Relaxed structures from a DFT study of interstitial Cu in ZnS (F-43m)

They can include metastable forms and reference structures, such as a clean host or a free molecule. Learned potentials proposed many of the starting structures, and made any amorphous part.

A periodic cell (CuS64Zn64, atomic moments summing to 0.6 μB), relaxed in r2SCAN:
129
Lattice="-10.7802 0 10.7802 0 10.7802 10.7802 -10.7802 10.7802 0" pbc="T T T"
Zn -2.69 2.694 0.002
Zn -8.091 8.094 0.019
Zn -2.689 0.007 2.688
Zn -5.389 2.702 2.694
Zn -0.003 2.694 2.69
Zn -8.084 5.392 2.696
Zn -2.696 5.393 2.696
Zn -5.389 8.086 2.696
S -4.044 4.047 4.044
S -6.738 6.738 4.042
S -9.43 9.433 4.034
S -12.128 12.131 4.044
Zn -5.35 0.015 5.352
Zn -8.084 2.699 5.388
Zn -2.695 2.701 5.389
Zn -10.776 5.392 5.39
Zn -5.393 5.395 5.393
Zn -13.402 8.109 5.363
Zn -8.087 8.089 5.389
Zn -2.696 8.086 5.389
Zn -10.776 10.783 5.382
Zn -5.39 10.778 5.39
Zn -8.099 13.418 5.368
S -6.738 4.042 6.738
S -9.431 6.74 6.741
S -4.042 6.738 6.739
S -6.741 9.432 6.741
S -12.112 9.459 6.748
S -14.815 12.129 6.737
S -9.453 12.117 6.746
S -12.124 14.821 6.736
Zn -8.091 0.03 8.091
Zn -5.388 2.699 8.084
Zn -13.414 5.373 8.101
Zn -8.088 5.39 8.087
Zn -2.696 5.392 8.084
Zn -15.961 8.138 8.1
Zn -10.779 8.09 8.087
Zn -5.389 8.089 8.087
Zn -0.02 8.093 8.09
Zn -13.458 10.805 8.088
Zn -8.087 10.783 8.087
Zn -5.37 13.421 8.097
Zn -10.809 13.455 8.085
Zn -8.137 15.951 8.133
S -9.433 4.036 9.433
S -6.74 6.74 9.432
S -9.436 9.437 9.436
S -4.034 9.434 9.43
S -17.515 12.136 9.435
S -14.818 14.819 9.43
S -12.134 17.518 9.434
S -12.115 6.748 9.454
S -14.789 9.492 9.494
S -12.136 12.134 9.455
S -6.746 12.117 9.453
S -9.502 14.778 9.504
Zn -10.779 0.003 10.778
Zn -16.142 5.365 10.778
Zn -10.778 5.387 10.778
Zn -5.39 5.392 10.776
Zn -13.458 8.087 10.803
Zn -8.087 8.089 10.778
Zn -16.187 10.829 10.828
Zn -10.782 10.781 10.783
Zn -5.383 10.783 10.776
Zn -18.862 13.475 10.782
Zn -13.483 13.485 10.801
Zn -8.084 13.454 10.809
Zn -10.83 16.193 10.829
Zn -13.472 18.866 10.78
S -12.128 4.046 12.128
S -14.821 6.736 12.125
S -9.453 6.749 12.115
S -17.516 9.434 12.135
S -12.135 9.449 12.139
S -6.748 9.459 12.113
S -20.213 12.126 12.126
S -9.452 12.132 12.139
S -4.044 12.131 12.128
S -17.509 14.811 12.113
S -6.736 14.822 12.124
S -14.807 17.51 12.111
S -9.433 17.517 12.134
S -12.123 20.215 12.124
S -14.834 12.164 12.166
S -12.164 14.833 12.165
Zn -8.102 5.37 13.411
Zn -5.362 8.11 13.402
Zn -10.798 8.087 13.463
Zn -18.861 10.786 13.473
Zn -13.482 10.801 13.483
Zn -8.087 10.802 13.462
Zn -16.152 13.544 13.541
Zn -10.799 13.484 13.483
Zn -13.539 16.156 13.538
Zn -10.781 18.865 13.471
S -17.532 17.544 14.669
S -12.124 6.736 14.822
S -14.819 9.429 14.82
S -9.487 9.487 14.797
S -17.507 12.116 14.812
S -6.735 12.129 14.816
S -12.164 12.164 14.836
S -20.201 14.811 14.81
S -9.429 14.82 14.819
S -12.111 17.509 14.808
S -14.806 20.204 14.807
S -14.931 14.935 14.932
Zn -8.091 8.13 15.968
Zn -10.779 5.364 16.143
Zn -10.826 10.828 16.186
Zn -13.541 13.544 16.151
Zn -16.403 16.421 16.4
S -12.134 9.434 17.516
S -14.813 12.117 17.508
S -9.435 12.137 17.515
S -17.543 14.693 17.54
S -12.115 14.812 17.509
S -20.255 17.513 17.527
S -14.673 17.547 17.533
S -17.509 20.273 17.515
Cu -17.971 17.954 17.981
Zn -13.473 10.786 18.86
Zn -10.783 13.476 18.862
S -12.125 12.126 20.212
S -14.81 14.811 20.2
S -20.209 20.213 20.209
S -17.525 17.515 20.257

A periodic cell (CuS64Zn64, charge +1), relaxed in r2SCAN with forces of up to 0.12 eV/Å left:
129
Lattice="-10.7802 0 10.7802 0 10.7802 10.7802 -10.7802 10.7802 0" pbc="T T T"
Zn -8.083 5.384 2.698
Cu -10.78 10.708 2.655
S -4.043 4.045 4.038
S -6.733 6.733 4.04
S -12.127 12.135 4.048
S -9.415 9.426 4.065
Zn -8.085 2.699 5.392
Zn -2.741 2.744 5.437
Zn -10.778 5.384 5.394
Zn -5.387 5.391 5.394
Zn -8.029 8.032 5.447
Zn -13.479 8.086 5.397
Zn -2.695 8.088 5.392
Zn -10.778 10.788 5.486
S -6.736 4.044 6.739
S -9.435 6.734 6.744
S -4.042 6.737 6.74
S -6.733 9.442 6.743
S -14.824 12.124 6.74
S -12.119 14.825 6.74
S -12.136 9.426 6.752
S -9.419 12.144 6.754
Zn -5.389 2.701 8.085
Zn -13.475 5.395 8.087
Zn -8.081 5.391 8.088
Zn -2.698 5.388 8.082
Zn -16.169 8.09 8.088
Zn -10.775 8.088 8.098
Zn -5.392 8.083 8.084
Zn -13.475 10.788 8.099
Zn -8.081 10.784 8.1
Zn -10.779 13.485 8.101
S -9.438 4.046 9.433
S -12.127 6.741 9.434
S -6.735 6.738 9.434
S -14.822 9.435 9.435
S -9.43 9.435 9.435
S -4.05 9.439 9.428
S -17.514 12.123 9.431
S -12.126 12.131 9.437
S -6.734 12.131 9.436
S -14.822 14.823 9.433
S -9.43 14.828 9.437
S -12.122 17.511 9.426
Zn -8.033 2.749 10.729
Zn -2.76 8.021 10.714
Zn -13.48 2.707 10.776
Zn -16.17 5.396 10.782
Zn -10.778 5.406 10.781
Zn -5.392 5.389 10.777
Zn -18.861 8.087 10.78
Zn -13.473 8.09 10.783
Zn -8.084 8.088 10.781
Zn -16.158 10.788 10.782
Zn -10.779 10.784 10.785
Zn -5.399 10.782 10.781
Zn -13.474 13.479 10.782
Zn -8.085 13.477 10.783
Zn -10.782 16.166 10.782
S -12.137 4.056 12.119
S -14.822 6.741 12.131
S -9.43 6.74 12.129
S -17.506 9.427 12.122
S -12.125 9.433 12.13
S -6.736 9.433 12.127
S -20.203 12.143 12.125
S -14.82 12.131 12.131
S -9.43 12.13 12.13
S -4.051 12.141 12.119
S -17.515 14.826 12.137
S -12.126 14.826 12.13
S -6.736 14.826 12.128
S -14.83 17.512 12.133
S -9.423 17.512 12.122
S -12.157 20.196 12.103
Zn -10.779 2.791 13.479
Zn -13.476 5.406 13.479
Zn -8.081 5.406 13.476
Zn -16.159 8.088 13.481
Zn -10.778 8.091 13.477
Zn -5.398 8.088 13.474
Zn -18.77 10.788 13.48
Zn -13.471 10.783 13.476
Zn -8.085 10.783 13.476
Zn -2.786 10.785 13.476
Zn -16.156 13.484 13.477
Zn -10.779 13.476 13.477
Zn -5.4 13.48 13.477
Zn -13.476 16.166 13.473
Zn -10.782 18.778 13.477
S -12.127 6.741 14.826
S -14.82 9.435 14.826
S -9.43 9.434 14.825
S -17.503 12.142 14.837
S -12.127 12.13 14.825
S -6.737 12.13 14.826
S -20.2 14.837 14.838
S -14.819 14.828 14.826
S -9.431 14.826 14.825
S -17.514 17.521 14.825
S -12.136 17.511 14.834
S -14.83 20.205 14.834
Zn -10.78 5.407 16.175
Zn -8.085 8.089 16.171
Zn -16.156 10.784 16.175
Zn -10.78 10.783 16.169
Zn -5.399 10.785 16.173
Zn -18.854 13.489 16.182
Zn -13.473 13.477 16.171
Zn -16.167 16.177 16.172
S -12.128 9.434 17.52
S -14.82 12.131 17.522
S -9.432 12.13 17.52
S -17.512 14.83 17.524
S -12.128 14.826 17.52
S -20.211 17.521 17.523
S -14.821 17.522 17.521
S -17.516 20.214 17.52
Zn -10.782 8.089 18.858
Zn -13.476 10.781 18.858
Zn -8.084 10.785 18.857
Zn -16.168 13.479 18.869
Zn -10.779 13.481 18.856
Zn -18.864 16.177 18.869
S -12.138 12.141 20.205
S -14.823 14.828 20.215
S -17.517 17.523 20.217
S -20.204 20.207 20.207
Zn -10.782 10.785 21.469

A periodic cell (CuS27Zn27, charge -1), relaxed in r2SCAN with forces of up to 0.13 eV/Å left:
55
Lattice="-8.0852 0 8.0852 0 8.0852 8.0852 -8.0852 8.0852 0" pbc="T T T"
Zn -5.327 2.717 2.744
Zn -8.06 5.379 2.692
Zn -10.758 8.087 2.684
Zn -5.447 8.111 2.742
Zn -8.085 10.762 2.69
S -3.958 4.035 3.987
S -6.711 6.702 4.048
S -9.419 9.427 4.037
Zn -5.288 5.325 5.298
Zn -8.023 8.103 5.322
Zn -2.73 2.701 5.357
Zn -10.77 5.387 5.381
Zn -13.451 8.068 5.403
Zn -2.716 8.097 5.426
Zn -8.091 13.456 5.414
S -9.291 6.694 6.577
S -6.622 3.936 6.653
S -4.029 6.708 6.717
S -6.712 9.445 6.722
S -9.434 12.096 6.724
S -12.06 9.351 6.761
Zn -8.01 5.131 7.984
Zn -5.308 8.106 8.033
Zn -13.416 10.715 8.073
Zn -8.058 10.831 8.072
Zn -2.69 10.755 8.079
Zn -5.427 13.443 8.088
Zn -10.762 13.467 8.065
Zn -10.922 8.014 8.265
Cu -8.741 7.292 8.726
S -6.601 6.73 9.329
S -9.391 3.934 9.385
S -14.816 9.429 9.424
S -4.023 9.426 9.43
S -9.392 9.594 9.449
S -12.127 12.121 9.418
S -9.415 14.8 9.427
S -12.341 6.682 9.522
S -6.714 12.091 9.452
Zn -10.152 6.063 10.132
Zn -10.784 10.836 10.8
Zn -13.469 13.47 10.772
Zn -8.164 8.057 10.914
S -12.123 9.445 12.132
S -6.702 9.38 12.111
S -14.826 12.132 12.115
S -9.407 12.116 12.144
S -12.112 14.806 12.114
S -9.471 6.718 12.284
Zn -8.056 10.728 13.44
Zn -13.464 10.807 13.467
S -9.419 9.427 14.815
S -12.112 12.133 14.825
S -14.813 14.803 14.817
Zn -16.16 16.163 16.162

A periodic cell (CuS27Zn27, charge +1), relaxed in HSE06 with forces of up to 0.10 eV/Å left:
55
Lattice="-8.0852 0 8.0852 0 8.0852 8.0852 -8.0852 8.0852 0" pbc="T T T"
Zn -2.655 2.657 0.046
Zn -0.05 0.054 0.051
Zn -5.395 5.396 0.085
Zn -2.649 0.053 2.648
Zn -5.391 2.707 2.707
Zn -0.049 2.653 2.652
Zn -8.079 5.392 2.707
Zn -2.706 5.392 2.708
Zn -5.393 8.076 2.708
S -4.043 4.039 4.048
S -6.737 6.73 4.049
S -9.433 9.426 4.061
Zn -5.388 0.083 5.391
Zn -8.076 2.706 5.394
Zn -2.704 2.706 5.393
Zn -10.702 5.393 5.39
Zn -5.39 5.391 5.391
Zn -0.082 5.396 5.399
Zn -8.077 8.076 5.392
Zn -2.707 8.077 5.393
Zn -5.394 10.698 5.391
S -6.735 4.042 6.739
S -4.045 6.729 6.739
S -9.425 6.742 6.75
S -12.116 9.436 6.752
S -6.747 9.419 6.751
S -9.442 12.115 6.752
Zn -5.393 2.705 8.079
Zn -8.078 5.39 8.078
Zn -2.706 5.393 8.082
Zn -10.775 8.091 8.091
Zn -5.39 8.076 8.078
Zn -8.091 10.778 8.09
S -9.435 4.054 9.436
S -12.117 6.745 9.445
S -6.749 6.742 9.427
S -14.807 9.428 9.44
S -9.434 9.431 9.436
S -4.059 9.429 9.435
S -12.121 12.113 9.428
S -6.749 12.113 9.443
S -9.433 14.804 9.437
Zn -5.391 5.393 10.703
Zn -8.091 8.092 10.776
Zn -10.778 10.78 10.778
S -9.44 6.744 12.12
S -12.119 9.421 12.121
S -6.749 9.436 12.12
S -14.836 12.112 12.118
S -9.427 12.113 12.123
S -12.118 14.831 12.121
Cu -13.484 13.474 13.477
S -9.437 9.429 14.81
S -12.118 12.113 14.838
S -14.834 14.834 14.84

A periodic cell (CuS27Zn27, net moment 1 μB), relaxed in HSE06 with forces of up to 0.13 eV/Å left:
55
Lattice="-8.0852 0 8.0852 0 8.0852 8.0852 -8.0852 8.0852 0" pbc="T T T"
Zn -2.669 2.669 -0.001
Zn -2.66 0.008 2.665
Zn -5.386 2.7 2.699
Zn -8.034 5.407 2.672
Zn -2.701 5.388 2.701
Zn -5.394 8.047 2.682
S -9.43 9.43 4.039
S -4.046 4.039 4.051
S -6.739 6.741 4.056
Zn -5.387 0.002 5.389
Zn -8.045 2.679 5.394
Zn -2.699 2.699 5.39
Zn -5.392 5.395 5.395
Zn -10.577 5.453 5.42
Zn -8.1 8.084 5.387
Zn -2.681 8.05 5.393
Zn -5.473 10.562 5.469
S -6.743 4.047 6.743
S -4.05 6.743 6.742
S -12.127 9.422 6.726
S -9.423 12.124 6.721
S -9.415 6.804 6.828
S -6.835 9.386 6.841
Zn -5.397 2.679 8.045
Zn -2.667 5.407 8.033
Zn -8.076 0.006 8.075
Zn -8.087 5.379 8.098
Zn -5.383 8.082 8.103
Zn -10.797 8.166 8.168
Zn -8.171 10.803 8.173
S -12.139 12.152 9.301
S -9.435 4.028 9.438
S -12.129 6.715 9.429
S -6.814 6.803 9.429
S -14.805 9.417 9.425
S -4.034 9.427 9.436
S -6.719 12.125 9.428
S -9.412 14.813 9.415
S -9.545 9.541 9.549
Zn -5.41 5.439 10.584
Zn -8.165 8.163 10.799
Zn -16.166 10.755 10.755
Zn -11.018 11.026 11.018
S -9.428 6.714 12.132
S -6.72 9.422 12.128
S -14.851 12.103 12.133
S -9.305 12.158 12.148
S -12.113 14.858 12.118
S -12.172 9.324 12.171
Cu -12.583 12.551 12.597
Zn -16.165 13.474 13.474
S -9.425 9.42 14.807
S -14.816 14.813 14.819
S -12.126 12.107 14.854
Zn -13.474 13.473 16.167

A periodic cell (CuS27Zn27, charge -1), relaxed in HSE06 with forces of up to 0.11 eV/Å left:
55
Lattice="-8.0852 0 8.0852 0 8.0852 8.0852 -8.0852 8.0852 0" pbc="T T T"
Zn -5.331 2.692 2.677
Zn -5.469 8.042 2.676
S -4.046 4.062 4.029
S -6.865 6.683 3.952
S -9.448 9.454 4.007
Zn -5.461 5.416 5.304
Zn -8.101 8.095 5.349
Zn -5.346 0.029 5.359
Zn -8.065 2.68 5.402
Zn -2.684 2.742 5.355
Zn -10.771 5.398 5.396
Zn -5.459 10.783 5.409
S -4.201 6.828 6.61
S -9.415 12.204 6.584
S -6.722 4.033 6.716
S -9.421 6.734 6.731
S -12.092 9.449 6.719
S -6.847 9.478 6.748
Cu -2.385 5.971 7.492
Zn -8.046 0.053 8.032
Zn -13.409 5.426 8.034
Zn -5.447 8.143 8.037
Zn -5.374 2.697 8.06
Zn -8.067 5.391 8.067
Zn -10.766 8.08 8.072
Zn -8.148 10.91 8.197
Zn -9.939 12.377 9.168
S -9.441 14.966 9.337
S -9.444 4.049 9.403
S -6.722 6.737 9.416
S -12.124 6.759 9.421
S -14.82 9.447 9.404
S -4.045 9.427 9.388
S -6.538 12.13 9.383
S -9.44 9.326 9.465
S -12.234 12.015 9.537
Zn -8.17 13.317 10.618
Zn -2.69 8.118 10.728
Zn -8.089 2.711 10.75
Zn -10.783 5.41 10.764
Zn -5.378 5.411 10.771
Zn -8.056 8.061 10.777
Zn -10.809 10.66 10.889
S -9.44 6.757 12.111
S -6.708 9.439 12.105
S -14.82 12.14 12.092
S -12.097 14.83 12.105
S -12.246 9.377 12.152
S -9.465 12.068 12.235
Zn -8.036 5.439 13.403
Zn -10.824 8.099 13.443
S -9.444 9.42 14.784
S -12.126 12.121 14.782
S -14.781 14.846 14.783
Zn -10.782 10.782 16.133

A periodic cell (CuS27Zn27, charge +1), relaxed in DD-RSH-CAM:
55
Lattice="-8.0852 0 8.0852 0 8.0852 8.0852 -8.0852 8.0852 0" pbc="T T T"
Zn -0.044 0.044 0.045
Zn -2.659 2.658 0.042
Zn -5.394 5.396 0.099
Zn -2.655 0.045 2.656
Zn -5.389 2.703 2.704
Zn -0.044 2.657 2.657
Zn -8.08 5.395 2.705
Zn -2.704 5.387 2.706
Zn -5.395 8.079 2.705
S -4.046 4.039 4.046
S -6.735 6.73 4.046
S -9.432 9.428 4.057
Zn -5.389 0.098 5.391
Zn -8.081 2.703 5.394
Zn -2.704 2.705 5.39
Zn -10.687 5.393 5.391
Zn -5.391 5.389 5.395
Zn -0.098 5.396 5.396
Zn -8.078 8.075 5.389
Zn -2.704 8.08 5.396
Zn -5.393 10.687 5.392
S -6.739 4.035 6.74
S -4.043 6.734 6.739
S -9.423 6.747 6.755
S -12.115 9.442 6.754
S -6.752 9.419 6.752
S -9.442 12.111 6.753
Zn -5.393 2.704 8.082
Zn -8.077 5.388 8.078
Zn -2.704 5.394 8.08
Zn -10.776 8.093 8.095
Zn -5.389 8.078 8.078
Zn -8.091 10.776 8.095
S -9.433 4.048 9.434
S -12.115 6.746 9.449
S -6.753 6.749 9.424
S -14.816 9.429 9.436
S -9.433 9.43 9.435
S -4.053 9.427 9.434
S -12.115 12.113 9.427
S -6.75 12.114 9.448
S -9.435 14.81 9.437
Zn -5.393 5.392 10.687
Zn -8.092 8.095 10.777
Zn -10.776 10.774 10.777
S -9.445 6.749 12.117
S -12.117 9.418 12.12
S -6.751 9.442 12.118
S -14.841 12.111 12.117
S -9.424 12.113 12.118
S -12.117 14.832 12.118
Cu -13.482 13.471 13.477
S -9.434 9.429 14.819
S -12.115 12.113 14.841
S -14.835 14.835 14.838

A periodic cell (CuS27Zn27, net moment 1 μB), relaxed in DD-RSH-CAM:
55
Lattice="-8.0852 0 8.0852 0 8.0852 8.0852 -8.0852 8.0852 0" pbc="T T T"
Zn -2.662 0.007 2.665
Zn -5.386 2.695 2.701
Zn -8.025 5.408 2.667
Zn -2.697 5.386 2.699
Zn -5.398 8.042 2.68
Zn -8.082 10.751 2.671
S -4.046 4.041 4.049
S -9.429 9.427 4.041
S -6.745 6.745 4.064
Zn -5.381 0.003 5.382
Zn -8.041 2.681 5.396
Zn -2.699 2.696 5.388
Zn -10.573 5.448 5.427
Zn -5.394 5.394 5.397
Zn -2.682 8.045 5.397
Zn -8.1 8.087 5.395
Zn -5.473 10.559 5.47
S -4.061 6.747 6.748
S -12.12 9.418 6.727
S -9.419 12.116 6.72
S -6.749 4.055 6.752
S -9.423 6.811 6.831
S -6.839 9.398 6.847
Zn -5.397 2.677 8.04
Zn -2.663 5.41 8.026
Zn -13.469 5.388 8.086
Zn -8.093 5.386 8.1
Zn -5.391 8.084 8.106
Zn -10.79 8.174 8.178
Zn -8.182 10.795 8.184
S -12.139 12.157 9.293
S -9.431 4.026 9.435
S -12.121 6.721 9.428
S -6.819 6.806 9.433
S -14.807 9.416 9.42
S -4.035 9.428 9.432
S -6.717 12.116 9.423
S -9.411 14.814 9.415
S -9.57 9.563 9.576
Zn -5.414 5.437 10.58
Zn -8.172 8.171 10.791
Zn -11.019 11.027 11.017
S -9.426 6.723 12.124
S -6.726 9.419 12.125
S -14.846 12.102 12.132
S -9.299 12.162 12.144
S -12.108 14.848 12.117
S -12.17 9.319 12.167
Cu -12.578 12.546 12.592
Zn -8.084 5.387 13.469
S -9.417 9.416 14.806
S -14.805 14.807 14.807
S -12.127 12.105 14.851
Zn -10.752 10.751 16.167
Zn -16.153 16.165 16.153

A periodic cell (CuS27Zn27, charge -1), relaxed in DD-RSH-CAM with forces of up to 0.11 eV/Å left:
55
Lattice="-8.0852 0 8.0852 0 8.0852 8.0852 -8.0852 8.0852 0" pbc="T T T"
Zn -5.312 2.681 2.69
Zn -5.478 8.041 2.68
S -6.882 6.671 3.932
S -4.043 4.073 4.039
S -9.442 9.446 4.015
Zn -5.477 5.416 5.297
Zn -8.086 8.094 5.35
Zn -5.352 0.031 5.359
Zn -8.064 2.676 5.413
Zn -2.679 2.736 5.356
Zn -10.77 5.393 5.396
Zn -2.766 8.104 5.353
Zn -5.467 10.782 5.406
S -4.234 6.832 6.606
S -9.399 12.184 6.591
S -6.721 4.039 6.725
S -9.421 6.741 6.72
S -12.084 9.441 6.717
S -6.859 9.499 6.758
Cu -2.378 6.002 7.459
Zn -8.05 0.052 8.037
Zn -13.393 5.43 8.028
Zn -5.462 8.148 8.036
Zn -5.368 2.693 8.053
Zn -8.07 5.397 8.065
Zn -10.76 8.075 8.077
Zn -8.138 10.909 8.223
Zn -9.955 12.402 9.138
S -9.439 4.05 9.403
S -6.716 6.73 9.416
S -12.126 6.769 9.432
S -14.821 9.449 9.4
S -4.046 9.418 9.382
S -6.508 12.125 9.387
S -9.428 14.955 9.359
S -9.443 9.328 9.477
S -12.232 12.037 9.519
Zn -8.158 13.285 10.615
Zn -2.686 8.116 10.73
Zn -8.091 2.704 10.752
Zn -10.779 5.408 10.763
Zn -5.37 5.418 10.779
Zn -8.058 8.047 10.781
Zn -10.81 10.669 10.881
S -9.452 6.761 12.124
S -12.247 9.393 12.137
S -6.718 9.441 12.102
S -14.825 12.143 12.087
S -12.09 14.839 12.112
S -9.465 12.062 12.235
Zn -8.037 5.436 13.404
S -9.455 9.412 14.779
S -12.124 12.108 14.777
S -14.78 14.848 14.787
Zn -10.779 10.777 16.136
